| Crystal | Space group | System | measured | Functional | Remark | Average volume per atom [Å³/atom] |
|---|---|---|---|---|---|---|
| orthorhombic Mo2Pd2GeSi | Pmc2_1, no. 26 | - | - | HSE06 | - | 14 |
| monoclinic AsSbSeTe2 | C2, no. 5 | under 1 GPa pressure | - | LDA | - | 27 |
| triclinic P4SeO7 | P-1, no. 2 | under 8 GPa pressure | - | PET-OMAD-S+D3(BJ) (machine-learned potential) | - | 12 |
| trigonal CuNiAl intermetallic | P3m1, no. 156 | - | - | HSE06 | - | 13 |
| triclinic C2ClNO | P-1, no. 2 | - | - | SevenNet-0+D3(BJ) (machine-learned potential) | doubtful: it relaxed to a cell whose proportions differ from the given one's by over 8% | 15 |
| ZnSe (zinc selenide) | - | - | volume = 22.55 Å³/atom (diffraction) | MACE-MPA-0+D3(BJ) (machine-learned potential) | - | 23 |
| monoclinic C2CdN2Se2 | P2_1/c, no. 14 | - | - | r²SCAN+D3(BJ)-ATM | - | 20 |
| tetragonal Sc4ZrAg intermetallic | P4/mmm, no. 123 | - | - | PBEsol | - | 22 |
| tetragonal Cs2AgBr7 (cesium silver bromide) | I4/mmm, no. 139 | - | - | LAK | - | 38 |
| Nb2Co2GeSi | Pmc21 | at 8 GPa | - | PBEsol | - | 13 |
| Nb8Rh | Fmmm | - | - | SCAN+rVV10 | - | 17 |
| rhombohedral Hg3CdSe2Te2 | R3m, no. 160 | - | - | PBEsol | - | 32 |
| hexagonal SrIn6Zn4 intermetallic | P-6m2, no. 187 | - | - | PBEsol | - | 22 |
| rhombohedral Ti4SiC2N3 | R3m, no. 160 | - | - | PET-OMat-S (machine-learned potential) | - | 10 |
| trigonal ZrMo2O8 (zirconium molybdenum oxide) | P-3m1, no. 164 | - | ZrMo2O8 (C2/c): volume = 13.00 Å³/atom (diffraction) | r²SCAN+D3(BJ) | - | 16 |
| BaAgNaSe2 | Cmme | - | - | LDA | - | 25 |
| HfZr2VN4 | Cm | +0.75% uniaxial strain along [100] | - | r²SCAN | - | 11 |
| rhombohedral WB2 (tungsten boride) | R-3m, no. 166 | - | WB2 (P6/mmm): volume = 8.03 Å³/atom (diffraction) | r²SCAN | - | 10 |
| orthorhombic Ni2Ge3Si | Aem2, no. 39 | - | - | PBEsol | - | 14 |
| orthorhombic MgCu2ZnO4 (magnesium copper zinc oxide) | Pmm2, no. 25 | - | - | rev-vdW-DF2 | - | 11 |
| 4H-ZnS | - | -1% uniaxial deformation along [1-100] | unstrained ZnS (4-layer polytype, P63mc): volume = 19.81 Å³/atom (diffraction) | PBEsol | - | 19 |
| YPt2Al | P63/mmc | - | - | MS-PBEl | - | 19 |
| tetragonal Sn8GePb7 | P-4, no. 81 | - | - | MACE-MPA-0 (machine-learned potential) | - | 38 |
| cubic CaSiO3 perovskite | Pm-3m | -0.75% biaxial strain in the (001) plane | unstrained CaSiO3 (P-1): volume = 12.18 Å³/atom (diffraction) | WC | - | 9 |
| orthorhombic TaNbB4 (tantalum niobium boride) | Cmmm, no. 65 | - | - | PET-OMat-S (machine-learned potential) | - | 9 |
| monoclinic TiSnPtSe6 (titanium tin platinum selenide) | Cm, no. 8 | - | - | r²SCAN+rVV10 | - | 24 |
| orthorhombic PtNi intermetallic | Pmmn, no. 59 | - | - | EAM (force field) | - | 13 |
| orthorhombic Hf2N2Se | Immm, no. 71 | - | - | r²SCAN | - | 17 |
| tetragonal La2NAs | P4/mmm, no. 123 | - | - | r²SCAN-L | - | 25 |
| Li2HgSiSe4 | Aem2 | - | - | r²SCAN | - | 24 |
| rhombohedral Al5PSb4 | R3m, no. 160 | biaxially strained by +1.5% in the (0001) plane | - | HSE06 | - | 28 |
| monoclinic K2Sn2O5 (potassium tin oxide) | C2/m, no. 12 | - | - | PBEsol | - | 18 |